Computed values

| formula | symmetry | system | expt. | functional | remark | result |
|---|---|---|---|---|---|---|
| 2H-BaNiO3 | P63/mmc | -2% biaxial strain in the (0001) plane | - | HSE | doubtful: two programs disagree under PBEsol | elastic strain energy 8.287 meV/atom |
| C28H26Ge2 | P-1, no. 2 | - | - | GLLB-SC | doubtful | reciprocal of the direction-averaged inverse hole effective mass 5.232 mₑ |
| Nb3W7 | C2/m, no. 12 | - | - | r²SCAN | - | volume 16.5 Å^3/atom |
| Ti2Sn | P63/mmc, no. 194 | sheared by +2.4% between the [1-100] and [0001] axes | - | r²SCAN | doubtful: the average over energy may be far from the value at the Fermi level itself, and can even change the other way | average DOS within approximately ±0.2 eV of the Fermi level 0.477 states/eV per atom |
| LiNbIrAl | P-42m, no. 111 | +1.6% biaxial strain parallel to (100), zero out-of-plane strain | - | LDA | - | average DOS within approximately ±0.4 eV of the Fermi level 0.265 states/eV per atom |
| C6Cl2Sb2S4 | P21/c | - | - | LDA | - | average DOS within approximately ±0.4 eV of the Fermi level 0.087 states/eV per atom |
| Rb2PdH6 | Fm-3m, no. 225 | -1% (001) biaxial strain | - | HSE | doubtful | reciprocal of the direction-averaged inverse hole effective mass 3.534 mₑ |
| Cd5ZnS5Te | P3m1, no. 156 | - | - | HSE | - | volume 26.1 Å^3/atom |
| CaZn3O4 | P1, no. 1 | P1 site ordering, fraction of unlike pairs = 42% | - | HSE | doubtful: a label or description may not fit the structure that was computed | calculated energy gap 3.02 eV |
| Ba2CoAgN | P4/mmm, no. 123 | - | - | HSE | - | formation energy from the elements -0.17 eV atom⁻¹ |
| AgCN | R3m | +1% biaxial strain in the (11-20) plane | - | mTASK | - | effective mass of electrons 0.74 mₑ |
| Al2PAs | Pmn21 | - | - | vdW-DF-cx | - | calculated energy gap 1.63 eV |
| Hf2TaSe6 | R-3 | - | - | vdW-DF | - | calculated energy gap 0.00 eV |
| Cu2SiSe3 | Cc, no. 9 | - | - | GGA-PBEsol | doubtful: the gap is so narrow that the bands may be inverted | effective mass of electrons 0.06 mₑ |
| GeSi7 | Cm, no. 8 | - | - | GFN1-xTB (tight binding) | doubtful | effective mass of electrons 0.33 mₑ |
| Ba2FeCu3Ga10 | Cm, no. 8 | at 5 GPa | - | HSE | - | average DOS within approximately ±0.4 eV of the Fermi level 0.252 states/eV per atom |
| SnCd4Se4Te | R3m | - | - | PET-MAD-S 1.6 (machine-learned potential) | - | volume 24.7 Å^3/atom |
| SrHOI | C2/m | - | - | GGA-PBEsol | doubtful | reciprocal of the direction-averaged inverse hole effective mass 1.188 mₑ |
| LaMoN2 | R-3m, no. 166 | - | - | GGA-PBEsol | - | volume 12.6 Å^3/atom |
| Mg3HfIr8 | P3m1, no. 156 | lattice parameters set to Mg3HfCo8 values | - | rev-vdW-DF2 | - | average DOS within approximately ±0.4 eV of the Fermi level 0.444 states/eV per atom |
| HfZrPdS6 | P1, no. 1 | - | - | r²SCAN | doubtful | reciprocal of the direction-averaged inverse hole effective mass 1.319 mₑ |
| Ru6Al5Sn | Cmmm, no. 65 | lattice parameters set to Ru6Al5Ge values | - | r²SCAN | - | average DOS within approximately ±0.4 eV of the Fermi level 0.632 states/eV per atom |
| HgCd3Se2Te2 | R3m, no. 160 | -3% (10-10) biaxial strain | - | PBEsol+D3 | - | calculated energy gap 0.00 eV |
| Hg3Zn3Se4Te2 | P3m1, no. 156 | +3% biaxial strain parallel to (0001), zero out-of-plane strain | - | B3LYP | doubtful: the k-mesh, or the interpolation on it, may be too coarse | calculated energy gap 0.39 eV |
| La4SbTe3 | Cmmm, no. 65 | - | - | r²SCAN | - | volume 34.5 Å^3/atom |
| HfTi3SiC2 | Cmcm, no. 63 | - | - | GGA-PBEsol | - | B0 189 GPa |
| germanium phosphide | R-3m, no. 166 | - | GeP (C2/m): band gap 0.9 eV | LDA | - | calculated energy gap 0.00 eV |
| C4H6S2 | Fdd2, no. 43 | - | - | HSE06+D3(BJ) | doubtful | reciprocal of the direction-averaged inverse hole effective mass 4.499 mₑ |
| Cr2Ga2SeS5 | Cm, no. 8 | moments aligned ferromagnetically | - | rev-vdW-DF2 | - | magnetization M 0.60 Bohr magnetons per atom |
| ScGa2AlN4 | Pmm2, no. 25 | - | - | MVS | - | median optical transition energy 7.558 eV |
| TaCo2 | Fd-3m | - | - | optPBE-vdW | - | magnetization M 0.18 Bohr magnetons per atom |
| wollastonite-type calcium metagermanate | - | +2.4% (001) biaxial strain | - | LDA | - | calculated lowest direct bandgap 3.398 eV |